Computed values

compound; symmetry; case; theory; remark; result; observed
hafnium titanate; P2/c; (001) facet, 7.6 Å film; GGA-PBEsol; -; ionisation energy 6.07 eV; -
Cu; Fm-3m; neutral Cu vacancy, 27-atom cell; LDA; -; average DOS within approximately ±0.4 eV of the Fermi level 0.270 states/eV per atom; -
BaNCSCl; P21/m; -; PET-OMat-S (machine-learned potential); -; cell volume per atom 24.4 Å^3/atom; volume = 23.32 Å³/atom (diffraction)
moly disulfide; -; 2D sheet; PBE0@PBE; -; "calculated widest band gap in the vicinity of the Fermi level 2.982 eV; calculated E_gap (HOMO-LUMO) 2.982 eV"; -
elpasolite Rb2NaCoF6; -; (110) facet, 6.1 Å film; PBE+U; -; net spin moment 0.40 μB/atom; -
C15 SrPt2; -; -; WC; -; average DOS within approximately ±0.4 eV of the Fermi level 0.568 states/eV per atom; -
sulvanite-type copper tantalum selenide; -; -; rev-vdW-DF2; doubtful: it includes the strain energy of another functional's geometry; ΔEf -0.47 eV/atom; -
TiSnO4; -; (010) surface slab, about 10 Å thick ({110} on the underlying tetragonal axes); GGA-PBE; -; calculated band-gap energy 1.50 eV; -
C15 ScIr2; Fd-3m; -; GGA-PBEsol; -; a 7.329 Å; a = 7.347 Å (C15)
manganese(II) pyrovanadate; C2/m; (010) facet, 4.3 Å film; LDA; -; E_surf 0.97 J/m2; -
BiInTe3; C2/m; sheet, 2 layers; PBE+D3(BJ); doubtful: the gap is so narrow that the bands may be crossed or inverted; calculated band-gap energy 0.13 eV; -
rock-salt PbTe; Fm-3m; -; HSE06; -; calculated Eg^dir 1.203 eV; smallest direct gap = 0.32 eV (rocksalt, 300 K)
Al4AsSb3; P-43m; -; PBE+D3(BJ); -; cell volume per atom 27.5 Å^3/atom; -
CoCuSi4; R-3m; Ag_Cu center, 1 in 4; r²SCAN; -; average DOS within approximately ±0.4 eV of the Fermi level 0.256 states/eV per atom; -
V2AsP; Amm2; -; GGA-PBE; doubtful: it includes the strain energy of another functional's geometry; ΔEf -0.64 eV/atom; -
HfTeSe; -; 2D sheet; HSE06; -; electron affinity (EA) 4.82 eV; -